Simulation summary

Cs2Li2PtO4 [C2/m]; r2SCAN+D3(BJ)-ATM; volume 14.3 Å^3/atom
Ta2O5 [Cmmm]; HISS; volume 13.6 Å^3/atom; vs measured: Ta2O5 (Pmmm): volume = 12.73 Å³/atom (diffraction)
Ba2Sr2Mg4Si3Ge [I4mm]; hybrid DFT (HSE06); volume 27.3 Å^3/atom
Mo8SiGe3 [P422]; DFT-PBEsol; volume 14.8 Å^3/atom
LuNi2B2C [I4/mmm]; SCAN; volume 10.3 Å^3/atom
In2Al3As2Sb3 [R3m], (0001) in-plane biaxial strain of -3%; hybrid DFT (HSE06); volume 27.7 Å^3/atom
c-BP; AM05; volume 11.5 Å^3/atom; vs measured: volume = 11.77 Å³/atom (diffraction)
MoSi2-type Cr2Al, (110) in-plane biaxial strain of +0.8%; HISS; volume 12.2 Å^3/atom
YHBrI [P63mc], at a pressure of 3 GPa; r2SCAN+D3(BJ); volume 22.3 Å^3/atom
ScZrSi2As2 [P4mm]; DFT (LDA); volume 17.3 Å^3/atom
InScO3 [R3c]; PET-OMAD-S (machine-learned potential); volume 12.2 Å^3/atom
Bi-I, uniaxial strain ∥ [1-100]: -1.5%; hybrid DFT (HSE06); volume 35.9 Å^3/atom; vs measured: unstrained Bi (R-3m): volume = 34.99 Å³/atom (4 K, diffraction)
Na2Ga2S2TeSe [Pm]; DFT-PBEsol; volume 26.7 Å^3/atom
Ba2MgCdZn2Se6 [C2/m]; SOGGA; volume 24.5 Å^3/atom
BaAu2Ga [R-3m]; DFT (r2SCAN); volume 25.7 Å^3/atom
Ag2CuRu [P4mm]; DFT-PBEsol; volume 14.5 Å^3/atom